AlB2-type CrB2 by r2SCAN+rVV10 → electronic DOS in a window of about ±0.2 eV centered on the Fermi energy 0.428 states/eV per atom, Fermi-surface average of vF 3.517 10⁵ m/s, spin polarization ratio near the Fermi energy 61.92 %, largest atomic spin magnetic moment 2.014 μB; vs experiment: ordered moment 0.5 μB (for Cr, in a cycloidal order, by neutron scattering, on a very thin sample)
tetragonal Pb3O4, indium on the lead site (In(Pb)) (6-fold site), on 1 of 12 sublattice sites by HSE06 → computed widest gap in the density of states around EF 2.025 eV, computed highest occupied to lowest unoccupied eigenvalue gap 0.000 eV; vs experiment: undoped Pb3O4 (P42/mbc): band gap 2.1 eV (diffuse reflectance spectroscopy)
Cu4Pd2Co8NiPt (I4/mmm, #139) by r2SCAN → net magnetic moment μ 1.1 μB per atom
La2RuSi(11-20) surface (R3m, #160), slab thickness = 10.4 Å by HSE06 → computed band-gap energy 0.0 eV
Fe3SnGe, film, in (10-11) orientation,, ca. 8 Å thick, in the ordered crystal's own setting, outermost Fe sites occupied by Os by HSE06 → electronic DOS in a window of about ±0.2 eV centered on the Fermi energy 0.367 states/eV per atom, spin polarization ratio near the Fermi energy -5.57 %, largest atomic spin magnetic moment 2.961 μB
Zr3GeSi (C2/m, #12), neutral zirconium vacancy (V(Zr)) (next to 4 Ge and 2 Si), cell size N_atoms = 30 by r2SCAN → electronic DOS in a window of about ±0.4 eV centered on the Fermi energy 0.677 states/eV per atom
wurtz-stannite Cu2HgSiS4 by r2SCAN → a-axis length 7.610 Å, length of lattice vector b 6.448 Å, unit cell dimension c 6.265 Å; vs experiment: a = 7.592, b = 6.484, c = 6.269 Å (cell quoted from ICSD entry 627928, on the paper's own axes)
Rb2SrCdAs2 (P-4m2, #115), neutral antisite strontium on the rubidium sublattice (Sr(Rb)), 24-site supercell, all Δμ = 0 relative to the elemental phases by PET-OMat-S (machine-learned potential) → ΔEf -0.3 eV
Ta2BSe2 (R-3m), sheet, 3 layers by rev-vdW-DF2 → work function Φ 5.3 eV
KNaAuAsO4 (I-4, #82) by LDA → volume per atom 14 Å³ per atom
Nb2WSe6 (C2/m, #12) by rVV10 → electronic DOS in a window of about ±0.4 eV centered on the Fermi energy 0.373 states/eV per atom
Sc6Sn2O(0001) surface (P-3m1, #164), slab thickness = 5.1 Å by r2SCAN+D3(BJ)-ATM → surface energy σ 1.4 J/m²
GdFeO3-type LaTiO3(100) surface, slab thickness = 5.6 Å by optPBE-vdW (remark: doubtful: it includes the strain energy of another functional's geometry) → surface energy σ 1.3 J/m²
Cu6HfZr2As6 (P-31m, #162) by PET-OMAD-S (machine-learned potential) → ω_max(Γ) of the simulation cell 262.2 cm-1, ΔH_mix relative to Cu2HfAs2 (P-3m1) and Cu2ZrAs2 (P-3m1) 0.122 meV atom⁻¹
Hf4ZrTiN2 (C2/m, #12) by PBEsol → electronic DOS in a window of about ±0.4 eV centered on the Fermi energy 0.627 states/eV per atom, ΔH_mix relative to Hf2TiN (Immm) and Hf2ZrN (Immm) 18.41 meV atom⁻¹
Ba2SnTe3(001) surface (C2/c, #15), slab thickness = 9.0 Å by HISS → ionisation energy 4.3 eV
ZrTiSe2Te2 (Pm, #6), 2D slab, 1-layer by LDA → work function Φ 5.3 eV
Mg2Sc3Ag (P4/mmm) by LDA → electronic DOS in a window of about ±0.4 eV centered on the Fermi energy 1.150 states/eV per atom
ScAlTiO5 (Cmc21, #36), sulfur on the oxygen site (S(O)) (site 4 of 5), on 1 of 30 sublattice sites by r2SCAN → substitution energy 3.8 eV
BaO8Cl2 (Fddd, #70), phosphorus on the oxygen site (P(O)) (2-fold site), on 1 of 32 sublattice sites by PBEsol+D3(BJ) (remark: doubtful: it includes the strain energy of another functional's geometry) → substitution energy 4.9 eV
NbMoAs2 (Pc, #7) by HISS → computed band-gap energy 0.0 eV
TiTa2Ru4Al (P4/mmm), (110) surface, 6.6 Å film by r2SCAN+SOC → work function Φ 4.7 eV
Zr2TaGe6 (C222) by PBEsol → electronic DOS in a window of about ±0.4 eV centered on the Fermi energy 0.322 states/eV per atom, ΔH_mix relative to ZrGe2 (P6222) and TaGe2 (P6222) -12.22 meV atom⁻¹
Ba2CuSi2O7 (P-421m, #113), nitrogen on the oxygen site (N(O)) (site 1 of 3), on 1 of 28 sublattice sites by r2SCAN → a-axis length 8.337 Å, unit cell dimension c 5.303 Å, average of the 2 shortest interatomic distances from the doping site 1.725 Å, volumetric strain based on volume per atom 0.543 %